TaSi in Pnma, +0.5% [001] uniaxial strain | DFT-PBEsol | density of states within about 0.2 eV of the Fermi level: 0.523 states/eV per atom | energy relative to the unstrained cell: 0.385 meV/atom | uniaxial stress, positive in tension: 1.664 GPa
NiTa in P4/nmm | DFT (LDA) | computed band gap: 0.00 eV
RhLi$_{2}$Ga in P4/mmm | DFT-PBEsol | volume: 13.3 Å³/atom [expt.: RhLi2Ga (F-43m): volume = 13.72 Å³/atom (diffraction)]
SrCaMgTe$_{3}$ in C2/c | DFT-PBEsol | bulk modulus: 40 GPa
hexagonal cadmium sulfide, (11$\bar{2}$0) plane strained biaxially by +1.5%, remaining dimensions unchanged | DFT (LDA) | energy relative to the unstrained cell: 4.927 meV/atom | mean in-plane stress, positive in tension: 2.125 GPa
CaCdBi$_{2}$S$_{4}$Br$_{2}$ in C2/m | MS-B86bl | volume: 27.7 Å³/atom
BaSr2O3 in Cmcm | DFT-PBEsol | bulk modulus: 83 GPa
Rb$_{2}$MnCl$_{4}$Br$_{2}$ in I4/mmm, keeping the K$_{2}$MnCl$_{4}$Br$_{2}$ lattice | PBEsol+DMFT | largest lasting moment of a d shell in the paramagnet: 3.290 μB | largest instantaneous moment of a d shell: 3.499 μB
BaCaBeSb$_{2}$ in Cmc2$_{1}$, ε$_{biax}$ = -1.6% in the (100) plane | PET-OMat-S (machine-learned potential) | lowest optical phonon at the zone centre (negative if imaginary): 52.46 cm⁻¹
BiSF in P63mc | SevenNet-l3i5+D3(BJ) (machine-learned potential) | formation energy: -1.33 eV/atom
MgZrPdCu in F-43m | rev-vdW-DF2 | formation energy: -0.44 eV/atom
Li2TeSeO6F2 in Cm | vdW-DF3-opt2 (remark: doubtful) | hole mass (harmonic mean over directions): 5.935 m_e
RuGe$_{2}$ in C2/m, +1% [100] uniaxial strain | DFT-PBEsol | density of states within about 0.2 eV of the Fermi level: 0.210 states/eV per atom | energy relative to the unstrained cell: 1.330 meV/atom | uniaxial stress, positive in tension: 2.902 GPa
MgMn$_{2}$Se$_{2}$Te in Imm2 | hybrid DFT (HSE06) (remark: not the ground state; without LO-TO splitting) | highest zone-center phonon: 270 cm-1
SrAsH in P2$_{1}$/m, ε$_{biax}$ = +0.8% in the (010) plane | PET-OMAD-S (machine-learned potential) | volume: 21.6 Å³/atom
Ta$_{2}$Co in I4/mcm | DFT-PBEsol | resistivity times mean free path, ρλ (along c): 12.59 10⁻¹⁶ Ω m²